DFT results

| Compound | System | Method | Theoretical smallest direct gap [eV] | experimental value |
|---|---|---|---|---|
| zinc-blende aluminium nitride | at 3 GPa | DD-r2SCANH | 6.620 | AlN (F-43m): smallest direct gap 5.93 eV (film, spectroscopic ellipsometry) |